{"compound": "PbO (plumbous oxide)", "space_group": "P2₁2₁2₁", "system": "(100) slab, slab thickness = 7.9 Å", "expt.": "bulk PbO (P4/nmm): smallest direct gap = 2.84 eV (300 K, optical absorption)", "method": "HISS", "calculated smallest direct gap [eV]": 2.954}
{"compound": "AlB3P2As2", "space_group": "P3m1", "system": "(11-20) surface, 6.7 Å film", "method": "vdW-DF", "calculated smallest direct gap [eV]": 1.112}